Computed values

La2MoO6 (I-42m) by r2SCANh → calculated minimum direct band gap 4.98 eV, mass density 5.26 g cm⁻³, energy relative to competing phases 84 meV per atom; vs expt.: band gap 3.65 eV (powder, absorption edge from reflection spectrum)
As4K4Ra2Sn (Cc) by HSE06 → calculated minimum direct band gap 1.10 eV, calculated fundamental gap including spin–orbit effects 1.02 eV